Simulation summary

formula  space group  case  method  result  measured
HfVB2  Pmc2_1  -  PET-MAD-S 1.6 (machine-learned potential)  GH 180.3 GPa; VRH Young's modulus 415.9 GPa; ν_VRH 0.153; speed of sound (longitudinal, polycrystalline) 6.825 km/s; isotropic aggregate VS 4.367 km/s; Debye temperature ΘD from the average sound velocity 641.8 K  -
hafnium germanate (HfGeO4)  I-4m2  -  DFT-PBE  GH 58.97 GPa; VRH Young's modulus 158.8 GPa; elastic constant C11 302.0 GPa; elastic constant C12 93.65 GPa; elastic constant C13 129.1 GPa  -
rock-salt ScN  Fm-3m  -  WC  GH 168.5 GPa; VRH Young's modulus 400.6 GPa; elastic constant C11 431.6 GPa; elastic constant C12 105.9 GPa; elastic constant C44 172.3 GPa; ν_VRH 0.189  -
MnRuCo2Pt2Ni2  P4/mmm  -  MACE-MPA-0 (machine-learned potential)  GH 101.3 GPa; VRH Young's modulus 261.7 GPa; elastic constant C11 313.5 GPa; elastic constant C12 170.2 GPa; elastic constant C13 162.8 GPa; elastic constant C33 275.7 GPa  -
WMoAl10  P312  -  PET-OMAD-S (machine-learned potential)  GH 96.27 GPa; VRH Young's modulus 232.8 GPa; elastic constant C11 245.4 GPa; elastic constant C12 64.47 GPa; elastic constant C13 75.48 GPa; elastic constant C33 281.6 GPa  -
gallium phosphate (GaPO4)  I-4  at the lattice parameters of AlPO4  DFT-PBE  GH 19.87 GPa; VRH Young's modulus 46.88 GPa; elastic constant C11 59.15 GPa; elastic constant C12 -10.72 GPa; elastic constant C13 19.51 GPa  -
Fe  Fm-3m  -  SevenNet-0 (machine-learned potential)  GH 53.97 GPa; VRH Young's modulus 108.2 GPa; elastic constant C11 48.54 GPa; elastic constant C12 30.02 GPa; elastic constant C44 138.7 GPa; ν_VRH 0.002  Fe (Im-3m): shear modulus = 82 GPa (polycrystal, electrolytic), Young's modulus = 210 GPa (welded), Poisson's ratio = 0.29 (Armco iron)
PtRh3CuAl3  P4mm  -  PET-OMat-S (machine-learned potential)  GH 79.43 GPa; VRH Young's modulus 208.8 GPa; elastic constant C11 251.6 GPa; elastic constant C12 166.6 GPa; elastic constant C13 144.3 GPa; elastic constant C33 276.1 GPa  -
MoSi2C3  P3m1  -  PET-MAD-S 1.6 (machine-learned potential)  GH 127.2 GPa; VRH Young's modulus 317.5 GPa; elastic constant C11 414.1 GPa; elastic constant C12 117.5 GPa; elastic constant C13 93.61 GPa; elastic constant C33 454.4 GPa  -
CoFe  Pm-3m  -  SevenNet-l3i5 (machine-learned potential)  GH 35.95 GPa; VRH Young's modulus 91.59 GPa; elastic constant C11 75.93 GPa; elastic constant C12 63.25 GPa; elastic constant C44 91.68 GPa; ν_VRH 0.274  -
MnCo2Ni  P4mm  -  PET-OMat-S (machine-learned potential)  GH 89.46 GPa; VRH Young's modulus 210.2 GPa; elastic constant C11 247.9 GPa; elastic constant C12 -20.85 GPa; elastic constant C13 81.63 GPa; elastic constant C33 198.7 GPa  -
WCS  C2/m  -  PET-MAD-S 1.6 (machine-learned potential)  GH 119.4 GPa; VRH Young's modulus 304.2 GPa; ν_VRH 0.274; speed of sound (longitudinal, polycrystalline) 5.978 km/s; isotropic aggregate VS 3.333 km/s; Debye temperature ΘD from the average sound velocity 486.1 K  -
Mg4Se3Te  P3m1  -  SevenNet-0 (machine-learned potential)  GH 15.64 GPa; VRH Young's modulus 41.64 GPa; elastic constant C11 64.34 GPa; elastic constant C12 32.40 GPa; elastic constant C13 27.39 GPa; elastic constant C33 66.26 GPa  -
RuCoSi4  R-3m  -  PET-OMat-S (machine-learned potential)  GH 44.68 GPa; VRH Young's modulus 122.5 GPa; elastic constant C11 202.6 GPa; elastic constant C12 118.4 GPa; elastic constant C13 143.7 GPa; elastic constant C33 221.6 GPa  -
InScO3  R-3c  -  MACE-MPA-0 (machine-learned potential)  GH 47.65 GPa; VRH Young's modulus 128.1 GPa; elastic constant C11 242.0 GPa; elastic constant C12 178.3 GPa; elastic constant C13 78.08 GPa; elastic constant C33 158.3 GPa  -
Fe2CoPd  Cmmm  -  MACE-MPA-0 (machine-learned potential)  GH 59.31 GPa; VRH Young's modulus 157.6 GPa; ν_VRH 0.329; speed of sound (longitudinal, polycrystalline) 5.109 km/s; isotropic aggregate VS 2.581 km/s; Debye temperature ΘD from the average sound velocity 367.2 K  -
scandium aluminate (ScAlO3)  R32  -  DFT-r2SCAN  GH 112.2 GPa; VRH Young's modulus 287.3 GPa; elastic constant C11 394.7 GPa; elastic constant C12 165.7 GPa; elastic constant C13 129.9 GPa  ScAlO3 (perovskite, Pnma): shear modulus = 140 GPa (isotropic aggregate)
zinc-blende aluminum phosphide  -  -  DFT-PBEsol  GH 46.00 GPa; VRH Young's modulus 117.3 GPa; elastic constant C11 128.4 GPa; elastic constant C12 66.18 GPa; elastic constant C44 59.81 GPa  -
HgZnSTe  R3m  -  Stillinger-Weber (force field)  GH 22.20 GPa; VRH Young's modulus 60.66 GPa; elastic constant C11 113.0 GPa; elastic constant C12 64.89 GPa; elastic constant C13 56.50 GPa; elastic constant C33 100.7 GPa  -
TaRu2Al  P4/mmm  -  PET-OMat-S (machine-learned potential)  GH 111.5 GPa; VRH Young's modulus 286.0 GPa; elastic constant C11 360.0 GPa; elastic constant C12 165.2 GPa; elastic constant C13 132.3 GPa; elastic constant C33 395.2 GPa  -
SiGe  P63/mmc  -  GFN1-xTB (tight binding)  GH 42.37 GPa; VRH Young's modulus 111.8 GPa; elastic constant C11 155.6 GPa; elastic constant C12 57.27 GPa; elastic constant C13 77.89 GPa; elastic constant C33 206.6 GPa  -
B2 AlRu  Pm-3m  -  PET-OMat-S (machine-learned potential)  GH 95.85 GPa; VRH Young's modulus 247.1 GPa; elastic constant C11 282.3 GPa; elastic constant C12 151.2 GPa; elastic constant C44 123.6 GPa  shear modulus = 106 GPa (polycrystal, experimental column of Table 8), Young's modulus = 271 GPa (polycrystal, experimental column of Table 8)
In6P5As  P3m1  -  PET-OMat-S (machine-learned potential)  GH 30.03 GPa; VRH Young's modulus 76.31 GPa; elastic constant C11 97.91 GPa; elastic constant C12 39.56 GPa; elastic constant C13 27.19 GPa; elastic constant C33 114.8 GPa  -
CdMg4S3Se2  R3m  -  PET-MAD-S 1.6 (machine-learned potential)  GH 18.46 GPa; VRH Young's modulus 49.68 GPa; elastic constant C11 80.36 GPa; elastic constant C12 44.42 GPa; elastic constant C13 35.88 GPa; elastic constant C33 90.49 GPa  -